Computed values

Within HSE06, PoCl$_{2}$ (Fm$\bar{3}$m) is found to have a cell volume per atom of 28 A^3/atom. In the lab, PoCl2 (Pmmm) shows a volume of 23.77 Å³/atom (diffraction).

K$_{3}$SeO$_{4}$F (I4/mcm) was studied in LAK, where its calculated E$_{g}$ (direct) equals 5.009 eV.

AgCu$_{2}$GaSe$_{4}$ (I$\bar{4}$2m) was studied in GGA-PBEsol, where its calculated E$_{gap}$ equals 0.0 eV.

Within GGA-PBEsol, Co$_{3}$Ge$_{2}$S$_{2}$ (R$\bar{3}$m) (+4.5% shear strain between [0001] and [1-100]) is found to have a density of states within about 0.2 eV of the Fermi energy of 0.639 states/eV per atom, a spin polarization near E$_{F}$ of 12.32 %, a largest local spin magnetic moment μ$_{spin}$ of 0.141 μB, a total energy per atom referenced to zero strain of 6.403 meV atom⁻¹ and a stress in shear of 3.399 GPa.

Within r2SCAN0, CsGeSb (P6$_{3}$mc) is found to have a calculated E$_{g}$ (direct) of 1.223 eV.

RbCuF$_{6}$ (R$\bar{3}$) (on the lattice of RbAuF6) was studied in GW (G0W0 from r2SCAN), where its calculated E$_{gap}$ equals 4.3 eV.

Within LDA, Y$_{6}$NiGe$_{2}$ (P$\bar{6}$2m) (-2% biaxial strain in the (10-10) plane) is found to have a density of states within about 0.2 eV of the Fermi energy of 1.343 states/eV per atom.

Within PET-OMat-S (machine-learned potential), Ag$_{3}$Sn$_{2}$Sb (P4/mmm) is found to have a formation energy of 0.1 eV atom⁻¹.

Within HSE06, W$_{4}$AuGeC$_{2}$ (P$\bar{6}$m2) is found to have a lowest Γ-point phonon frequency excluding acoustic modes (imaginary reported as negative) of 57.51 cm⁻¹.

VRuFe$_{2}$ (P4/mmm) was studied in PBEsol+SOC, where its density of states within about 0.2 eV of the Fermi energy equals 1.061 states/eV per atom, its largest local spin magnetic moment μ$_{spin}$ equals 1.244 μB and its highest atom-resolved orbital moment m$_{L}$ in absolute value equals 0.040 μB.

ZrN$_{2}$O$_{6}$F$_{2}$ (P$\bar{3}$m1) was studied in SevenNet-0+D3(BJ) (machine-learned potential), where its cell volume per atom equals 12 A^3/atom.

B$_{3}$AlN$_{3}$As (Pmm2) was studied in GGA-PBEsol, where its lowest Γ-point phonon frequency excluding acoustic modes (imaginary reported as negative) equals 102.8 cm⁻¹.

Within optB88-vdW, Ba$_{2}$PbWO$_{6}$ (C2/m) is found to have a bulk modulus B$_{0}$ of 108 GPa.

Within r2SCAN+D3(BJ), C$_{2}$H$_{3}$AuClN (P2$_{1}$/m) (at 2 GPa) is found to have a cell parameter a of 3.655 Å, a b-axis length of 5.924 Å, a length of lattice vector c of 9.048 Å, a crystallographic density D$_{x}$ of 4.639 g/cm3, an average nearest-neighbor distance ⟨d$_{NN}$⟩ of 1.357 Å and a shortest Cl nearest-neighbour distance of 2.283 Å.

Cd2STe (Pmc21) was studied in vdW-DF3-opt2, where its cell volume per atom equals 30 A^3/atom.

Mn$_{2}$Ga$_{5}$ (P4/mbm) (-3% biaxial strain in the (001) plane) was studied in r²SCAN, where its relative change in the (001) interplanar spacing equals 1.162 %.

Sr$_{2}$Pt$_{3}$LiBi$_{4}$ (P$\bar{4}$m2) was studied in HSE06, where its calculated E$_{gap}$ equals 0.0 eV.

ZrGaAl$_{2}$ (P4/mmm) was studied in HSEsol+SOC, where its calculated E$_{gap}$ equals 0.0 eV.

AuAgS$_{4}$ (P2/c) (+2% biaxial strain in the (001) plane) was studied in HSE06, where its calculated E$_{g}$ (direct) equals 1.679 eV, its total energy per atom referenced to zero strain equals 2.818 meV atom⁻¹ and its mean in-plane stress (negative in compression) equals 1.109 GPa.

Within MACE-MPA-0 (machine-learned potential), Ta4RhAl (I422) is found to have a C$_{44}$ of 52.73 GPa, a Voigt-Reuss-Hill Poisson ratio ν$_{VRH}$ of 0.386, a longitudinal sound speed in the polycrystalline material of 4.723 km s⁻¹, a polycrystalline transverse sound velocity of 2.036 km s⁻¹ and a Debye temperature derived from elastic moduli of 264.8 K.

ordered Cd$_{0.25}$Hg$_{0.75}$Te (I$\bar{4}$2m) was studied in SevenNet-0 (machine-learned potential), where its C$_{44}$ equals 13.43 GPa, its Voigt-Reuss-Hill Poisson ratio ν$_{VRH}$ equals 0.373, its longitudinal sound speed in the polycrystalline material equals 2.576 km s⁻¹, its polycrystalline transverse sound velocity equals 1.160 km s⁻¹ and its Debye temperature derived from elastic moduli equals 117.0 K.

Within B1WC, Ba$_{3}$Mg$_{2}$Cu$_{2}$As$_{4}$ (P$\bar{3}$m1) (-1% uniaxial strain along [11-20]) is found to have a calculated E$_{gap}$ of 0.9 eV.

Within HSE06, a sheet of NbSe2Cl2 is found to have a cell parameter a of 6.374 Å, a b-axis length of 11.39 Å, an average nearest-neighbor distance ⟨d$_{NN}$⟩ of 2.463 Å, a distance between the outermost atomic planes of 4.330 Å, a shortest Nb nearest-neighbour distance of 2.594 Å and a maximum first-shell bond length around niobium of 2.933 Å.

Sc$_{2}$SSe$_{2}$ (Immm) was studied in r²SCAN, where its cell parameter a equals 3.737 Å, its b-axis length equals 5.403 Å, its length of lattice vector c equals 11.53 Å, its crystallographic density D$_{x}$ equals 3.993 g/cm3 and its average nearest-neighbor distance ⟨d$_{NN}$⟩ equals 2.633 Å.

Within HSE06, KLaCl4 (P4/mmm) is found to have a cell volume per atom of 29 A^3/atom.

Within r²SCAN, MnB$_{2}$ (P6/mmm) (remark: not the ground state; doubtful; without LO-TO splitting) is found to have a maximum zone-center phonon frequency (no LO-TO splitting) of 627 cm⁻¹.

InAl$_{3}$NSb$_{3}$ (R3m) was studied in SevenNet-l3i5 (machine-learned potential) (remark: without LO-TO splitting), where its maximum zone-center phonon frequency (no LO-TO splitting) equals 651 cm⁻¹.

Ag$_{2}$CuAsO$_{4}$ (P1) was studied in MACE-MPA-0 (machine-learned potential), where its lowest Γ-point phonon frequency excluding acoustic modes (imaginary reported as negative) equals 50.70 cm⁻¹.

Within SevenNet-0 (machine-learned potential), HfTi$_{2}$Zn$_{2}$Al$_{2}$ (Cm) (Cm order with 50% unlike pairs) is found to have a cell volume per atom of 16 A^3/atom.

Within LDA, Ta$_{4}$ZnGaC$_{2}$ (P$\bar{6}$m2) is found to have a calculated E$_{gap}$ of 0.0 eV.

ScLiHfSe4 (Imma) was studied in MACE-MPA-0+D3(BJ) (machine-learned potential), where its formation energy equals -1.5 eV atom⁻¹.

Within r²SCAN, WSiC$_{2}$ (R3m) is found to have a cell volume per atom of 12 A^3/atom.